Within r2SCAN, Y3O2 (space group P-3m1) is found to have a V/N of 21 A^3/atom. Within r2SCAN, KZr3O2N2 (space group P6_3mc) is found to have a V/N of 13 A^3/atom. Sc2BiTe (space group Pbcm) was studied in r2SCAN+rVV10, where its V/N equals 26 A^3/atom. Ti4Cu15O (space group P-3) was studied in r2SCAN, where its V/N equals 12 A^3/atom. Within r2SCAN, Bi8GeV7O32 (space group P1) is found to have a V/N of 13 A^3/atom. Within r2SCAN, Y2ZrO5 (space group Pnma) is found to have a V/N of 14 A^3/atom. Within r2SCAN, Ti2Pt3AuAl14 (space group P4mm) is found to have a V/N of 17 A^3/atom. CaIn2As2 (space group R-3m) was studied in r2SCAN, where its V/N equals 27 A^3/atom. Rb2LiGdH6 (space group Fm-3m) was studied in r2SCAN+rVV10, where its V/N equals 17 A^3/atom. Experimentally, In6Se7 (P21) has a volume of 25.55 Å³/atom (diffraction). Within r2SCAN+rVV10, In6Se7 (space group P2_1/m) is found to have a V/N of 26 A^3/atom. Within PBE0, SrSi4O9 (space group P2_1) is found to have a V/N of 14 A^3/atom. Zr2Fe3Ni (space group P6_3/mmc) was studied in r2SCAN, where its V/N equals 15 A^3/atom. Y2NiBi2 (space group R3m) was studied in HSE06+D3, where its V/N equals 25 A^3/atom. GeTe2 (space group P63mc) was studied in r2SCAN+D4, where its V/N equals 29 A^3/atom. Within r2SCAN, Ba4W3O12 (space group R-3m) is found to have a V/N of 14 A^3/atom. Within r2SCAN+rVV10, Cs3Ba2Ca8Ge4As2 (space group I4/mmm) is found to have a V/N of 36 A^3/atom. Within r2SCAN+U, CrTi23O48 (space group P1) is found to have a V/N of 12 A^3/atom. Within r2SCAN, Sc3HfOs8 (space group P3m1) is found to have a V/N of 17 A^3/atom. Experiment gives TbMg2 (P63/mmc) a volume of 26.26 Å³/atom (diffraction). Within r2SCAN, TbMg2 (space group P6_3/mmc) is found to have a V/N of 26 A^3/atom. Within r2SCAN+rVV10, CsScTe2 (space group I4/mcm) is found to have a V/N of 40 A^3/atom. Experiment gives Li2FeSiO4 (Pmn21) a volume of 10.44 Å³/atom (diffraction). Li2FeSiO4 (space group Pmn21) was studied in r2SCAN+U, where its V/N equals 10 A^3/atom. Within r2SCAN, HfTa2Hg (space group P4/nmm) is found to have a V/N of 20 A^3/atom. CrSi63 (space group P-43m) was studied in r2SCAN, where its V/N equals 20 A^3/atom. Within r2SCAN, IrRe2O6 (space group P4_2/mnm) is found to have a V/N of 11 A^3/atom.